When Yb2Y2Sb3 (I213) is calculated with DFT-r2SCAN, the volume per atom is 28 Å³/atom.
When KNH2 (P21/m) is calculated with optB86b-vdW, the volume per atom is 13 Å³/atom. As measured, it has a volume of 13.86 Å³/atom (diffraction).
When SbAsI4Br2 (P1, No. 1) is calculated with r²SCAN+rVV10, the volume per atom is 38 Å³/atom.
When Sr2BiNbO6 (Pc, No. 7) is calculated with DFT-HSE06, the volume per atom is 15 Å³/atom.
When Ba3GeTe (Pnma, No. 62) is calculated with DFT-r2SCAN, the volume per atom is 42 Å³/atom.
When CsPt3Pb3Bi (R-3m, No. 166) is calculated with DFT-r2SCAN, the volume per atom is 32 Å³/atom.
We ran r²SCAN+rVV10 on ThSbTe (P4/nmm, No. 129) and found that its volume per atom is 30 Å³/atom.
When KMg(SO4)F (P6_3, No. 173) is calculated with DFT-r2SCAN, the volume per atom is 13 Å³/atom.
We ran DFT-r2SCAN on ThAsTe (P4/nmm, No. 129) and found that its volume per atom is 28 Å³/atom.
When Cs2NiBr6 (Fm-3m, No. 225) is calculated with r²SCAN+rVV10, the volume per atom is 32 Å³/atom.
We ran DFT-r2SCAN on YTh6C (R3m, No. 160) and found that its volume per atom is 30 Å³/atom.
We ran r²SCAN+rVV10 on In(OH)F2 (Pnma, No. 62) and found that its volume per atom is 11 Å³/atom.
When CuMg2IBr4 (P21/m) is calculated with r²SCAN+rVV10, the volume per atom is 27 Å³/atom.
We ran DFT-HSE06 on gamma-Si3N4 (Fd-3m) and found that its volume per atom is 8 Å³/atom. In experiments on Si3N4 (P63/m), the volume is 10.42 Å³/atom (diffraction).
When Ir3S8 (R-3, No. 148) is calculated with DFT-r2SCAN, the volume per atom is 17 Å³/atom.
We ran DFT-r2SCAN on Ni5ZnSe (P4/mmm, No. 123) and found that its volume per atom is 12 Å³/atom.